Calculated properties

- LaNi2Si2, film, in (100) orientation,, about 8 Å thick (on the ordered crystal's own axes), with Sr for the outermost La: DFT (PBEsol) mean nearest-neighbor separation 2.405 angstrom, out-of-plane distance between the outermost atoms 6.433 angstrom, distance from a substituted site to the nearest host atom in the film 3.200 angstrom
- PdSeS(010) slab (P21/c, monoclinic), 5.7 Å film: HSE06 hybrid DFT IP 5.83 eV
- Al5InAs2P4 (P1, triclinic): DFT (PBEsol) average distance from As to its 4 nearest neighbors 2.485 angstrom
- HgGaAlTe4 (C2): DFT (PBE) hole effective mass (harmonic mean over directions) 0.220 m_0
- Al5P2As3 (I-4m2, tetragonal): DFT (PBEsol) lattice parameter along the a axis 3.958 angstrom, unit-cell parameter c 27.96 angstrom, ρ 3.197 g/cm3, mean nearest-neighbor separation 2.412 angstrom, shortest interatomic contact 2.389 angstrom
- GaAlAsP (Cm): r2SCAN meta-GGA average distance from As to its 4 nearest neighbors 2.446 angstrom, average distance from P to its 4 nearest neighbors 2.377 angstrom
- BaSrHgAs2 (P3m1), (11-20) surface, 9.2 Å film: DFT (PBE) IP 3.83 eV
- ZnSnN2 (R3m, rhombohedral), neutral H_{i} center, 28-atom cell, from the pure elements: DFT (PBEsol) defect formation energy -0.31 eV
- In2GaAl2As5 (R3m), (11-20) surface, 6.2 Å film: vdW-DF-cx IP 5.11 eV
- AgCuO (Cmme), neutral Ag-on-Cu antisite, 24-atom cell: DFT (PBE) mean outward relaxation of the nearest neighbours around the defect 0.226 angstrom, displacement d_max of the most displaced host atom 0.231 angstrom
- BaFe2S4(100) slab (I4/m, tetragonal), 7.3 Å film: r2SCAN meta-GGA (remark: doubtful) electronic density of states near the Fermi level (within about 0.2 eV) 0.960 states/eV per atom
- VSnS2Se2 (C2/m, monoclinic): PBE+D3(BJ) lattice parameter along the a axis 12.71 angstrom, unit-cell parameter b 3.490 angstrom, unit-cell parameter c 6.484 angstrom, ρ 5.094 g/cm3, mean nearest-neighbor separation 2.472 angstrom, angle β between the conventional lattice vectors a and c 117.4 deg
- Hf3Zr2S5Te5 (P3m1), Sc substituting for Zr (site 1 of 2), 25% Sc: DFT (PBE) electronic density of states near the Fermi level (within about 0.4 eV) 0.231 states/eV per atom
- AlGaAs2 (Cm, monoclinic): revPBE+D3(BJ) (remark: doubtful: it includes the strain energy of another functional's geometry) energy relative to the composition-weighted average of GaAs and AlAs in their P63mc forms 3.257 meV atom⁻¹
- FeB-type HfSi (Pnma), neutral Si interstitial, 32-atom cell: r2SCAN+D3(BJ)-ATM electronic density of states near the Fermi level (within about 0.4 eV) 0.307 states/eV per atom
- Al4Se3S (P3m1, trigonal), Fe_{Al} center (site 2 of 4), 1 in 16: PBE+rVV10L+U (remark: doubtful) total magnetization of the cell 4.999 μ_B
- Hf3S4Se2 (P3m1, trigonal), neutral Se_{S} center (site 3 of 4), 36-atom cell, from the pure elements: optB88-vdW (remark: doubtful: it includes the strain energy of another functional's geometry) defect formation energy 0.71 eV
- InAl2PAs2(100) slab (I-4m2, tetragonal), 6.1 Å film: DFT (PBEsol) E_surf 0.81 J m⁻²
- rock-salt PbSe (Fm-3m), In substituting for Pb, 1 in 16: DFT (PBE) (remark: doubtful) total magnetization of the cell 0.000 μ_B, maximum site-projected spin moment 0.000 μ_B
- In3PSb2(010) slab (Imm2, orthorhombic), 6.7 Å film: DFT (PBEsol) E_vac − E_CBM 4.54 eV
- BaSrTi2O6 (Imm2): MACE-MPA-0 (machine-learned potential) mean atomic volume 12.9 Å³/atom
- Li2TaNbO6 (R3, rhombohedral), neutral Nb_{Ta} center, 40-atom cell: mBJ calculated largest energy gap near the Fermi level 4.290 eV, calculated highest occupied to lowest unoccupied eigenvalue gap 4.290 eV
- MgGeO3 ilmenite(0001) slab, 9.2 Å film: r2SCAN meta-GGA calculated energy gap 4.55 eV [experiment: bulk MgGeO3 (Pbca): optical gap 5.68 eV (polycrystal, 295 K, diffuse reflectance)]
- GaAl3As2SbP (Pm, monoclinic), Zn_{Ga} center, 1 in 4: DFT (PBEsol) lattice parameter along the a axis 7.058 angstrom, unit-cell parameter b 3.991 angstrom, unit-cell parameter c 7.096 angstrom, mean dopant–neighbour distance over the 4 closest atoms 2.480 angstrom, relative change in mean atomic volume -0.472 %
- PdPtS2 (Pmm2, orthorhombic), Sb_{Pt} center (site 2 of 2), 1 in 8: MACE-MPA-0 (machine-learned potential) ΔE_sub 0.84 eV
- antifluorite Li2S (Fm-3m, cubic): BLYP calculated energy gap 3.62 eV
- WSiC2 (P3m1), As substituting for C (next to 4 Si), under -0.5% of biaxial strain in the (0001) plane (on the ordered crystal's own axes), 1 in 16: DFT (PBE) electronic density of states near the Fermi level (within about 0.4 eV) 0.317 states/eV per atom
- Os2CrFeSb6As2 (Cm): DFT (PBE) (remark: doubtful) magnetic moment per atom 0.15 μB per atom
- rock-salt CaO(110) slab, 3.4 Å film: DFT (PBE) mean nearest-neighbor separation 2.160 angstrom, film thickness (nucleus to nucleus) 1.377 angstrom, shortest interatomic contact 2.160 angstrom
- cubic BaSnO3, neutral Li_{i} center, 35-atom cell, from the pure elements: PBE+D3(BJ) (remark: doubtful: it includes the strain energy of another functional's geometry) defect formation energy 0.27 eV
- CoCuAl3(11-20) slab (P3m1, trigonal), 4.0 Å film: DFT (PBEsol) work function 4.56 eV
- Hf2CN (Pmmn), (010) surface, 4.6 Å film: DFT (PBE) mean nearest-neighbor separation 2.206 angstrom, film thickness (nucleus to nucleus) 2.358 angstrom, shortest interatomic contact 2.168 angstrom